Computed values

BLYP run on PtGeSTe (C2/m) finished: D(E) averaged from about 0.2 eV below to about 0.2 eV above EF = 0.506 states/eV per atom
AM05+SOC run on ZrAuCu (P-6m2) finished: D(E) averaged from about 0.2 eV below to about 0.2 eV above EF = 0.604 states/eV per atom, avg. Fermi velocity vF = 4.895 10⁵ m/s
PBEsol run on Hf2RuAu (Fm-3m) finished: D(E) averaged from about 0.2 eV below to about 0.2 eV above EF = 0.776 states/eV per atom, avg. Fermi velocity vF = 4.897 10⁵ m/s, polycrystalline shear modulus in the Voigt-Reuss-Hill approximation = 24.83 GPa, Young's modulus (Voigt–Reuss–Hill average) = 71.26 GPa, elastic stiffness constant C11 = 190.7 GPa, elastic stiffness constant C12 = 178.7 GPa
PBEsol run on LaAuGa2 (R-3m) finished: D(E) averaged from about 0.2 eV below to about 0.2 eV above EF = 0.486 states/eV per atom, avg. Fermi velocity vF = 5.345 10⁵ m/s, polycrystalline shear modulus in the Voigt-Reuss-Hill approximation = 38.74 GPa, Young's modulus (Voigt–Reuss–Hill average) = 100.6 GPa, elastic stiffness constant C11 = 166.8 GPa, elastic stiffness constant C12 = 70.62 GPa
r2SCAN+SOC run on Er3InO (Pm-3m) finished: D(E) averaged from about 0.2 eV below to about 0.2 eV above EF = 1.406 states/eV per atom, maximum local spin moment = 2.550 Bohr magnetons, largest magnitude of the atomic orbital moment μL = 1.050 Bohr magnetons
N12-SX run on ZnRuAs (P-62m) finished: D(E) averaged from about 0.2 eV below to about 0.2 eV above EF = 0.235 states/eV per atom
N12 run on MoSbBi (I4/mmm), (001) plane strained biaxially by +1.5% (remark: doubtful) finished: D(E) averaged from about 0.2 eV below to about 0.2 eV above EF = 0.583 states/eV per atom
LDA run on Zr2CSn (R-3m) finished: D(E) averaged from about 0.2 eV below to about 0.2 eV above EF = 0.521 states/eV per atom, avg. Fermi velocity vF = 4.841 10⁵ m/s
OFR2 run on MoTa3Nb2C3 (P3m1) (remark: doubtful) finished: D(E) averaged from about 0.2 eV below to about 0.2 eV above EF = 0.347 states/eV per atom
HISS run on LaCo2Si2 (I4/mmm), in the unit cell of LaOs2Si2 finished: D(E) averaged from about 0.2 eV below to about 0.2 eV above EF = 0.254 states/eV per atom, spin polarisation of the electronic states near the Fermi level = 2.09 %, maximum local spin moment = 1.897 Bohr magnetons
revTPSS run on MnRh2Al3 (P4/mmm), (001) plane strained biaxially by -1.5% finished: D(E) averaged from about 0.2 eV below to about 0.2 eV above EF = 0.290 states/eV per atom, spin polarisation of the electronic states near the Fermi level = -7.02 %, maximum local spin moment = 2.473 Bohr magnetons
HISS run on Ti6O (P-31m), uniaxial [11-20] strain of +1% finished: D(E) averaged from about 0.2 eV below to about 0.2 eV above EF = 0.439 states/eV per atom, E_strain = 1.053 meV/atom, uniaxial stress (+ tensile, − compressive) = 2.204 GPa
PBEsol run on W2GaC (P6_3/mmc), under 4.5 GPa finished: D(E) averaged from about 0.2 eV below to about 0.2 eV above EF = 0.518 states/eV per atom
PBEsol run on ZrTa (P4/nmm) finished: D(E) averaged from about 0.2 eV below to about 0.2 eV above EF = 1.318 states/eV per atom, avg. Fermi velocity vF = 4.037 10⁵ m/s, polycrystalline shear modulus in the Voigt-Reuss-Hill approximation = 47.70 GPa, Young's modulus (Voigt–Reuss–Hill average) = 127.4 GPa, elastic stiffness constant C11 = 204.3 GPa, elastic stiffness constant C12 = 88.35 GPa
BEEF-vdW run on LaPdZnGe2 (I-4m2), (110) plane strained biaxially by +2% finished: D(E) averaged from about 0.2 eV below to about 0.2 eV above EF = 0.282 states/eV per atom, E_strain = 6.727 meV/atom, mean biaxial stress (tension positive) = 2.649 GPa
WC run on CrB-type YGe, (001) plane strained biaxially by +0.8% finished: D(E) averaged from about 0.2 eV below to about 0.2 eV above EF = 0.506 states/eV per atom, avg. Fermi velocity vF = 4.533 10⁵ m/s
PBEsol run on Au4ZnGe2 (P4/mmm) finished: D(E) averaged from about 0.2 eV below to about 0.2 eV above EF = 0.241 states/eV per atom
r2SCAN+rVV10 run on MnNi3Ga2 (P-3m1) finished: D(E) averaged from about 0.2 eV below to about 0.2 eV above EF = 0.586 states/eV per atom, spin polarisation of the electronic states near the Fermi level = -29.51 %, maximum local spin moment = 3.775 Bohr magnetons
MS-B86bl run on Ni2P (P-62m) finished: D(E) averaged from about 0.2 eV below to about 0.2 eV above EF = 0.565 states/eV per atom
LDA run on TiOs2Ge (Fm-3m) finished: D(E) averaged from about 0.2 eV below to about 0.2 eV above EF = 0.059 states/eV per atom
TASK run on FeP (I4_1md) finished: D(E) averaged from about 0.2 eV below to about 0.2 eV above EF = 0.393 states/eV per atom, avg. Fermi velocity vF = 4.277 10⁵ m/s, spin polarisation of the electronic states near the Fermi level = -20.87 %, maximum local spin moment = 1.677 Bohr magnetons; vs measured: FeP (Pnma): ordered moment = 0.4 μB (for Fe, roughly, by neutron diffraction)
PBEsol run on Co4N (Pm-3m), +0.8% biaxial strain in the (001) plane finished: D(E) averaged from about 0.2 eV below to about 0.2 eV above EF = 1.329 states/eV per atom, spin polarisation of the electronic states near the Fermi level = -79.40 %, maximum local spin moment = 1.932 Bohr magnetons, E_strain = 1.981 meV/atom, mean biaxial stress (tension positive) = 3.920 GPa; vs measured: Co4N (Pm-3m): ordered moment = 1.75 μB (film, for Co, 17 K, polarised neutron reflectivity at 0.5 T)
r²SCAN run on Ta5W3 (Cmmm) finished: D(E) averaged from about 0.2 eV below to about 0.2 eV above EF = 0.864 states/eV per atom
PBEsol run on WSi (P2_13) finished: D(E) averaged from about 0.2 eV below to about 0.2 eV above EF = 0.578 states/eV per atom